DFT-PBEsol predicts that Mg₄Ni₃ [C2/m, No. 12] (-3% biaxial strain in the (001) plane) has a cell volume per atom of 15.5 A^3/atom.

revPBE+D3(BJ) gives TlBi [Pm-3m] a cell volume per atom of 29.5 A^3/atom.

mBJ predicts that Pb₈Se₇Te [C2/m, No. 12] (+2% biaxial strain in the (100) plane) has a theoretical band-gap energy of 0.78 eV.

DFT-PBE gives Ru₂NiAl₃ [Cmmm, No. 65] (+0.75% biaxial strain in the (001) plane) (remark: doubtful: the average over energy may be far from the value at the Fermi level itself, and can even change the other way) a density of states N(E) averaged over approximately EF ± 0.2 eV of 0.266 states/eV per atom.

DFT-PBE gives Ba₂ZrTiO₆ [P4/mmm, No. 123] (+2% biaxial strain in the (001) plane) a cell volume per atom of 14.5 A^3/atom.

LDA (VWN) gives 6H-cadmium(II) iodide [P3m1, No. 156] a theoretical Eg^dir of 2.038 eV. As measured, CdI2 (P63mc) has a smallest direct gap of 3.8 eV (at an unstated temperature, by optical reflectivity, on a single crystal).

DFT-PBEsol predicts that Li₂AuSb [F4̄3m, No. 216] (+2.4% uniaxial strain along [111]) has a cell volume per atom of 17.5 A^3/atom. Experimentally, unstrained Li2AuSb (F-43m) has a volume of 16.71 Å³/atom (diffraction).

MACE-MPA-0 (machine-learned potential) predicts that KNaSe [F4̄3m, No. 216] (on the lattice of RbNaSe) has a min. optical phonon freq. at Γ (imag. as negative) of 94.89 cm-1.

PBEsol+U gives WTi3O8 [Cm] (-2.4% biaxial strain in the (001) plane, other dimensions held) a density of states N(E) averaged over approximately EF ± 0.4 eV of 0.185 states/eV per atom.

MACE-MPA-0 (machine-learned potential) predicts that YScSi2O7 [C2] has a VRH shear modulus G of 63.60 GPa, a Young's modulus (Voigt–Reuss–Hill average) of 165.9 GPa, an isotropic Poisson ratio (VRH) of 0.304, a polycrystalline longitudinal elastic wave velocity vl of 7.880 km/s, a shear sound speed (polycrystalline) of 4.181 km/s and a Debye temperature ΘD from the average sound velocity of 598.9 K.

GLLB-SC gives ScAgBr₄ [P2/m, No. 10] a hole effective mass (harmonic mean over directions) of 1.060 m₀.

DFT-PBE gives PbSi₇ [I4̄2m, No. 121] (on the lattice of GeSi7) a theoretical band-gap energy of 0.00 eV.

DFT-PBEsol predicts that CdIn2SnSb4 [Cm] has a cell volume per atom of 34.5 A^3/atom.

DFT-PBE predicts that Al₂SnO₅ [P1̄, No. 2] has a cell volume per atom of 11.0 A^3/atom.

DFT-PBE gives HfZr2GeO8 [C222] a cell volume per atom of 13.6 A^3/atom.

DFT-r2SCAN predicts that VMo3N4 [P-3m1] has an E_form of -0.72 eV atom⁻¹.

DFT-PBE predicts that barium disulfide (BaS₂) [C2/c, No. 15] (remark: doubtful) has a hole effective mass (harmonic mean over directions) of 1.545 m₀.

DFT-PBE predicts that an isolated sheet of hafnium disulphide (HfS₂) (+1.5% biaxial strain in its plane) has a theoretical Eg^dir of 2.109 eV.

DFT-PBE predicts that manganese sulphate (MnSO₄) [Cmcm, No. 63] (+2.4% uniaxial strain along [010], other dimensions held) has a largest atomic spin magnetic moment of 4.548 μ_B, an E_strain of 1.575 meV per atom and a σ_uniaxial (tensile > 0) of 2.271 GPa. When unstrained MnSO4 (orthorhombic, Cmcm) is measured, the ordered moment is 4.8 μB (for Mn, 4.2 K).

HSE06@PBE gives an isolated sheet of W₂SeTe₃ (+0.75% uniaxial strain in its plane, at right angles to a shortest lattice vector) (remark: doubtful) a conduction band minimum below the vacuum level of 3.14 eV.

DFT-PBEsol predicts that CuSn [P6/mmm, No. 191] (+1.2% biaxial strain in the (0001) plane) has a density of states N(E) averaged over approximately EF ± 0.2 eV of 0.396 states/eV per atom, an E_strain of 1.929 meV per atom and a mean in-plane stress σ∥ (positive = tensile) of 1.071 GPa.

PBE+D4 gives wurtzite CuCl [P63mc] a VRH shear modulus G of 9.96 GPa, a Young's modulus (Voigt–Reuss–Hill average) of 28.08 GPa, an elastic stiffness constant C11 of 61.06 GPa, an elastic stiffness constant C12 of 46.64 GPa and an elastic stiffness constant C13 of 42.75 GPa. As measured, CuCl (F-43m) has a shear modulus of 8.9 GPa and a Young's modulus of 24.8 GPa.

SevenNet-l3i5 (machine-learned potential) gives Sn₂PbSi [R3m, No. 160] an E_form of 0.23 eV atom⁻¹.

PET-MAD-S 1.6 (machine-learned potential) gives LiAlPBr [P6₃mc, No. 186] (remark: without LO-TO splitting) a highest Γ-point phonon frequency of 585 cm-1.

DFT-PBE gives SnSi₃O₈ [C2, No. 5] a min. optical phonon freq. at Γ (imag. as negative) of 69.07 cm-1, a direction-averaged optical dielectric constant of 2.469 and a directionally averaged long-wavelength refractive index of 1.571.

SevenNet-l3i5 (machine-learned potential) predicts that Heusler MnFe₂Al [Fm3̄m, No. 225] (remark: not the ground state) has a VRH shear modulus G of 64.18 GPa, a Young's modulus (Voigt–Reuss–Hill average) of 172.5 GPa, an elastic stiffness constant C11 of 217.3 GPa, an elastic stiffness constant C12 of 167.9 GPa, an elastic stiffness constant C44 of 119.0 GPa and an isotropic Poisson ratio (VRH) of 0.344.

SevenNet-0 (machine-learned potential) gives Ba₃Cd₃SiGe₂ [R32, No. 155] a min. optical phonon freq. at Γ (imag. as negative) of 44.76 cm-1.

DFT (LDA) predicts that TiTaSe2Te2 [P-6m2] has a density of states N(E) averaged over approximately EF ± 0.2 eV of 0.762 states/eV per atom.

DFT-r2SCAN predicts that Li₈MnO₆ [R3̄, No. 148] has a largest atomic spin magnetic moment of 2.920 μ_B.

DFT-PBEsol predicts that Ge₃Sn₃N₈ [R3̄m, No. 166] has a unit-cell parameter a of 6.121 Å, a unit-cell parameter c of 14.97 Å, a ρ_calc of 7.037 g cm⁻³, an average nearest-neighbor distance ⟨dNN⟩ of 1.976 Å, a minimum first-shell distance around N of 1.877 Å and a maximum distance from N to its first-shell neighbors of 2.161 Å.

MACE-MPA-0 (machine-learned potential) gives CaCNSb [R3m, No. 160] a cell volume per atom of 21.9 A^3/atom.

PET-MAD-S 1.6 (machine-learned potential) predicts that SnSi5 [P3m1] (-0.5% biaxial strain in the (0001) plane) has a min. optical phonon freq. at Γ (imag. as negative) of 68.58 cm-1.